Stillinger-Weber (force field) predicts that monoclinic ordered Cd<sub>0.75</sub>Hg<sub>0.25</sub>S<sub>0.75</sub>Te<sub>0.25</sub> (No. 7) has a transverse speed of sound in a polycrystal of 2.282 km/s and an elastic Debye temperature of 252.3 K.
LC-ωPBE gives rhombohedral C<sub>5</sub>N<sub>4</sub> (No. 161) (at 2 GPa) a theoretical band gap of 13.2 eV.
MACE-MPA-0 (machine-learned potential) predicts that LuTiSn (P4/nmm) has an elastic constant C44 of 28.39 GPa, a Poisson's ratio (Hill average) of 0.285, a longitudinal speed of sound in a polycrystal of 3.869 km/s, a transverse speed of sound in a polycrystal of 2.122 km/s and an elastic Debye temperature of 248.8 K.
MS1 gives orthorhombic Sc<sub>4</sub>Bi<sub>3</sub>Te (No. 65) a volume of 27 Å³ per atom.
hybrid DFT (HSE06) gives trigonal Hf<sub>3</sub>PtS<sub>3</sub>Se<sub>5</sub> (No. 156) ((0001) in-plane biaxial strain of -2%) a theoretical smallest direct gap of 1.581 eV.
DFT (LDA) gives orthorhombic YCoRuP<sub>2</sub> (No. 22) a density of states within about 0.4 eV of the Fermi level of 0.496 states/eV per atom.
DFT (LDA) predicts that tetragonal K<sub>2</sub>CdGeSe<sub>4</sub> (No. 82) (remark: without LO-TO splitting) has a highest zone-center phonon of 274 cm⁻¹.
DFT (PBEsol) predicts that tetragonal ScZrN<sub>2</sub> (No. 123) (-0.5% [110] uniaxial strain) has a lowest optical phonon at the zone centre (negative if imaginary) of 245.8 cm⁻¹.
Measurements on Si (diamond cubic, Fd-3m) at ambient pressure find a highest zone-centre phonon of 520 cm⁻¹ (single crystal, micro-Raman). DFT (LDA) gives Si (Ia-3) (at 4 GPa) (remark: without LO-TO splitting) a highest zone-center phonon of 498 cm⁻¹.
MACE-MPA-0 (machine-learned potential) predicts that cubic Hf<sub>2</sub>MoPt (No. 225) has a volume of 18 Å³ per atom.
Experimentally, BaO (Fm-3m) has a smallest direct gap of 3.98 eV (NaCl type, single crystal, 2 K, direct gap at X point). HISS+SOC predicts that B1 barium oxide has a theoretical smallest direct gap of 3.849 eV.
DFT (PBEsol) predicts that tetragonal CaAgIn (No. 139) (using the CaMgIn cell parameters) has a density of states within about 0.2 eV of the Fermi level of 0.603 states/eV per atom, a Drude plasma energy (mean over directions) of 4.892 eV, a Drude plasma energy (in the basal plane) of 5.421 eV, a Drude plasma energy (along c) of 3.607 eV, a resistivity times mean free path, ρλ (mean over directions) of 13.76 10⁻¹⁶ Ω m² and a resistivity times mean free path, ρλ (in the basal plane) of 11.81 10⁻¹⁶ Ω m².